Simulation summary

tetragonal HfZrVGeO$_8$ (space group I-4) | DFT-PBEsol | magnetization M 0.08 Bohr magnetons per atom
tetragonal Sc$_2$FeRh$_5$B$_2$ (space group P4/mbm) | DFT-PBE | magnetization M 0.43 Bohr magnetons per atom [experimental value: saturation moment per atom = 0.33 μB (ordered Ti3Co5B2 type, maximum measured value)]
cubic PdFe (space group Pm-3m) | DFT-PBEsol (remark: not the ground state) | magnetization M 1.70 Bohr magnetons per atom [experimental value: PdFe (alloy, Fm-3m): saturation moment per atom = 1.685 μB (magnetic induction)]
cubic Zr$_3$VO$_8$ (space group Pm-3m), under 8 GPa pressure | DFT (r2SCAN) | magnetization M 0.08 Bohr magnetons per atom
HfTi2VO8 (space group Pm), +2.4% uniaxial strain along [100], other dimensions held | r2SCAN+D3(BJ)-ATM | magnetization M 0.08 Bohr magnetons per atom
orthorhombic CsTiSSe (space group Pmm2) | DFT (LDA) | magnetization M 0.21 Bohr magnetons per atom
fcc cobalt metal, ferromagnetic order | DFT (r2SCAN) | magnetization M 1.83 Bohr magnetons per atom [experimental value: Co (fcc, Fm-3m): saturation moment per atom = 1.7 μB (approximate value)]
MnAu2 (space group I4/mmm), +2.4% biaxial strain in the (001) plane, other dimensions held | rSCAN | magnetization M 1.43 Bohr magnetons per atom [experimental value: unstrained MnAu2 (tetragonal, I4/mmm): saturation moment per atom = 1.16 μB (in a saturating field, field-induced ferromagnetic state, extrapolated to infinite field and 0 K, magnetization)]
CoNiSi (space group F-43m) | DFT-PBE | magnetization M 0.50 Bohr magnetons per atom
rhombohedral Li$_2$MnV$_3$O$_8$ (space group R3m) | DFT-PBE | magnetization M 0.57 Bohr magnetons per atom
cubic Fe$_4$C (space group Pm-3m), ferromagnetic order | rSCAN | magnetization M 1.98 Bohr magnetons per atom
CrWN2 (space group P-6m2), -1.5% biaxial strain in the (0001) plane | DFT-PBEsol | magnetization M 0.02 Bohr magnetons per atom
monoclinic Ba$_2$FeAs$_2$O$_8$ (space group C2/m) | DFT (r2SCAN) | magnetization M 0.00 Bohr magnetons per atom
cubic CoCu (space group Fd-3m) | TPSS | magnetization M 0.81 Bohr magnetons per atom
rhombohedral BiRuFe$_2$O$_6$ (space group R3), +1% (0001) biaxial strain | DFT-PBEsol (remark: doubtful) | magnetization M 0.10 Bohr magnetons per atom
LiV2O5 (space group Pmmn) | DFT-PBEsol | magnetization M 0.12 Bohr magnetons per atom